Calculated properties

According to r2SCAN+rVV10, AgScTe2 (P-3m1) has a heat of formation of -0.92 eV per atom.
At the optB86b-vdW level, Pd2LaSiP (I4mm) shows a heat of formation of -1.02 eV per atom.
According to r²SCAN, CdRbAs3O6 (Pbcm) has a heat of formation of -1.39 eV per atom.
According to r²SCAN, nickel hafnium antimonide (Ni2HfSb) (P63/mmc) has a heat of formation of -0.54 eV per atom.
At the r2SCAN+rVV10 level, CuAgSb2S4 (Pmn21) shows a heat of formation of -0.28 eV per atom.
At the r²SCAN level, barium nitride (Ba2N) (P-3m1) shows a heat of formation of -0.59 eV per atom.
At the r2SCAN+D4 level, 1T-ZrTe2 (P-3m1) shows a heat of formation of -1.06 eV per atom. Experimentally, it has a formation enthalpy of -294.1 kJ/mol (powder, 298.15 K, fluorine combustion calorimetry).
According to r2SCAN+rVV10, sodium lithium silver telluride (Na2LiAgTe2) (Ibam) has a heat of formation of -0.83 eV per atom.
At the r2SCAN+D4 level, Br5Cl (C2) shows a heat of formation of -0.03 eV per atom.
At the r2SCAN+rVV10 level, thallium barium telluride (Tl2BaTe2) (R-3m) shows a heat of formation of -1.03 eV per atom.
At the r2SCAN+rVV10 level, cesium platinum bismuth iodide (Cs2Pt2Bi2I) (I4/mmm) shows a heat of formation of -0.70 eV per atom.
According to r2SCAN+D4, As2Te (P-3m1) (no spin) has a heat of formation of 0.13 eV per atom.
According to r²SCAN, sodium nitride (NaN) (Immm) has a heat of formation of -0.09 eV per atom.
At the HSE06+D3 level, HgHCO3 (P21/c) shows a heat of formation of -1.04 eV per atom.
At the r²SCAN level, LuPb2SbO6 (R3) shows a heat of formation of -2.06 eV per atom.
According to r²SCAN, CuSrTeF (P4/nmm) has a heat of formation of -2.12 eV per atom.
At the r2SCAN+rVV10 level, LaPbO2Cl (I4mm) shows a heat of formation of -2.62 eV per atom.
According to r2SCAN+rVV10, rubidium cadmium arsenide (RbCd4As3) (P4/mmm) has a heat of formation of -0.33 eV per atom.
According to r²SCAN, intermetallic Ni5Zn7 (Pmmm) has a heat of formation of -0.20 eV per atom.
At the r2SCAN+rVV10 level, intermetallic Hf2Ti2Cu (I4/mmm) shows a heat of formation of -0.02 eV per atom.
According to r²SCAN, intermetallic NaDyPb2 (P4/mmm) has a heat of formation of -0.44 eV per atom.
According to r²SCAN, RbNbO3 (P4mm) has a heat of formation of -2.71 eV per atom.
At the r²SCAN level, calcium iridium copper hydride (CaIrCuH6) (R3m) shows a heat of formation of -0.39 eV per atom.
At the r²SCAN level, TaNbC2 (R-3m) shows a heat of formation of -0.67 eV per atom.
According to GGA-PBEsol, SrPdP (P-6m2) has a heat of formation of -1.03 eV per atom.
According to r²SCAN, intermetallic SrCd2Bi2 (P-3m1) has a heat of formation of -0.50 eV per atom.
At the r²SCAN level, calcium thorium selenide (CaThSe2) (I41/amd) shows a heat of formation of -1.93 eV per atom.
At the r²SCAN level, lithium neodymium titanium oxide (Li5Nd9Ti16O48) (Pm) shows a heat of formation of -3.39 eV per atom.
According to r2SCAN+rVV10, Zn2Si2O9B2 (P21) has a heat of formation of -2.48 eV per atom.
At the r²SCAN level, Li2BeGe (P63/mmc) shows a heat of formation of -0.30 eV per atom.
At the r²SCAN level, calcium palladium germanide (Ca2Pd2Ge) (P4/mbm) shows a heat of formation of -0.62 eV per atom.
At the r²SCAN level, sodium hafnium sulfide (NaHf2S4) (P2/m) shows a heat of formation of -1.77 eV per atom.